According to GGA-PBEsol, barium monogermanide (Cmcm) has a volume of 31.9 Å³/atom. Experiment gives BaGe (Cmcm) a volume of 32.45 Å³/atom (diffraction).

According to GGA-PBEsol, Pb3Ti2SnO9 (P4mm) (-0.8% biaxial strain in the (001) plane) has a volume of 13.0 Å³/atom.

According to vdW-DF-cx, CrSr₃N₃ (P6₃/m) (under 2.5 GPa) has a volume of 18.4 Å³/atom.

At the PET-OMAD-S (machine-learned potential) level, Sn₅SbAs₆ (Cm) (+0.5% equibiaxial strain in (100)) shows a volume of 24.7 Å³/atom.

At the GGA-PBE level, ordered Ta₀.₅Nb₀.₅O₂ (Cmmm) shows a volume of 12.0 Å³/atom.

According to GGA-PBEsol, In₂Sc₅N₇ (Immm) (-2.4% uniaxial strain parallel to [100]) has a volume of 11.4 Å³/atom.

At the EAM (force field) level, WTiAl10 (P312) shows a volume of 17.0 Å³/atom.

According to MACE-MPA-0 (machine-learned potential), Hf3NbO8 (Pmm2) has a volume of 11.2 Å³/atom.

According to GGA-PBEsol, BAlNSb (Pmm2) (at 6 GPa) has a volume of 13.6 Å³/atom.

At the GGA-PBEsol level, SnSrTi2O6 (P4mm) shows a volume of 12.1 Å³/atom.

According to GGA-PBEsol, SnNbS₄ (Cmmm) has a volume of 21.7 Å³/atom.

According to r²SCAN, ordered CdS₀.₆Se₀.₄ (R3m) (+1% equibiaxial strain in (0001)) has a volume of 27.0 Å³/atom.

According to SevenNet-0 (machine-learned potential), tungsten silicide (P6/mmm) has a volume of 14.2 Å³/atom. Measurements on WSi2 (I4/mmm) find a volume of 13.48 Å³/atom (diffraction).

According to GGA-PBEsol, MnSeTe (P2₁/c) (-2.4% uniaxial strain parallel to [001]) has a volume of 19.2 Å³/atom.

At the r²SCAN+rVV10 level, indium(III) antimonide (P4/mmm) shows a volume of 28.4 Å³/atom. As measured, InSb (F-43m) has a volume of 33.98 Å³/atom (diffraction).

According to PET-MAD-S 1.6 (machine-learned potential), ordered Mg₀.₂₅Zn₀.₇₅O (P3m1) (-2% uniaxial strain parallel to [0001]) has a volume of 11.7 Å³/atom.

According to GGA-PBEsol, manganese(II) selenate (Cmcm) (remark: not the ground state) has a volume of 13.0 Å³/atom. Measurements on MnSeO4 (Pnma) find a volume of 13.39 Å³/atom (diffraction).

At the MACE-MPA-0 (machine-learned potential) level, Ti2CoNiSi2 (Amm2) shows a volume of 13.1 Å³/atom.

According to GGA-PBE, dilead trioxide (P2₁/c) (+1.2% uniaxial strain parallel to [100]) has a volume of 16.5 Å³/atom. Experiment gives unstrained Pb2O3 (P21/c) a volume of 15.28 Å³/atom (diffraction).

According to r²SCAN, h-YFO (P6₃/mmc) (alternating spin-up and spin-down (0001) planes) has a volume of 12.6 Å³/atom. As measured, YFeO3 (Pnma) has a volume of 11.19 Å³/atom (diffraction).

At the MACE-MPA-0 (machine-learned potential) level, Zn₂Ni₅Fe₃ (P4/mmm) shows a volume of 11.8 Å³/atom.

At the GFN1-xTB (tight binding) level, 1T-titanium(IV) sulfide (+2% equibiaxial strain in (0001)) (remark: doubtful: it relaxed to a cell whose proportions differ from the given one's by over 8%) shows a volume of 17.8 Å³/atom. When unstrained TiS2 (P-3m1) is measured, the volume is 19.14 Å³/atom (diffraction).

According to GGA-PBE, ordered AlAs₀.₅P₀.₅ (P3m1) has a volume of 22.2 Å³/atom.

At the vdW-DF-C09 level, palladium disulfide (Pbca) (remark: doubtful: it relaxed to a cell whose proportions differ from the given one's by over 8%) shows a volume of 17.4 Å³/atom. When it is measured, the volume is 18.99 Å³/atom (diffraction).